First-principles data

* VMoN2 (vanadium molybdenum nitride) (space group P4/mmm, tetragonal): DFT-PBEsol computed band-gap energy 0.00 eV
* antifluorite sodium selenide, (110) biaxial strain, ε = +1%: HSE06@PBE computed band-gap energy 2.89 eV
* LiInBr2I2 (space group P2/m), +2% biaxial strain in the (100) plane: GW (G0W0 from PBE) computed band-gap energy 2.79 eV
* Mg2Zn2S3Se (space group P3m1, trigonal), +1.6% equibiaxial strain in (0001), other strain components zero: DFT-PBEsol computed band-gap energy 1.76 eV
* YScInN3 (yttrium scandium indium nitride) (space group I4mm, tetragonal), (100) biaxial strain, ε = +2%: HSE03 computed band-gap energy 1.45 eV
* bismuth monotelluride (space group F-43m, cubic): DFT-PBE computed band-gap energy 0.00 eV
* ScN (space group P63mc), on the lattice of InN: DFT-PBEsol computed band-gap energy 2.76 eV [experiment: unstrained ScN (Fm-3m): band gap = 0.9 eV]
* SbGa2N3 (space group P3m1, trigonal): optB88-vdW computed band-gap energy 0.00 eV
* B2 potassium iodide: GW (G0W0 from LDA) computed band-gap energy 5.22 eV [experiment: KI (rocksalt, Fm-3m): band gap = 6.0 eV]
* PbMgFeH6 (lead magnesium iron hydride) (space group F-43m, cubic), under 16 GPa: HSEsol computed band-gap energy 1.73 eV
* CsYCdSe3 (cesium yttrium cadmium selenide) (space group Cmcm, orthorhombic), sheared by +1.2% between the [010] and [001] axes: DFT-PBE computed band-gap energy 2.20 eV [experiment: CsYCdSe3 (Cmcm): optical gap = 2.54 eV (for light along the 11.1 Å axis, at an unstated temperature, by optical absorption, on a single crystal)]
* Zr2Mo5CrN8 (zirconium molybdenum chromium nitride) (space group P2/m, monoclinic): DFT (LDA) computed band-gap energy 0.00 eV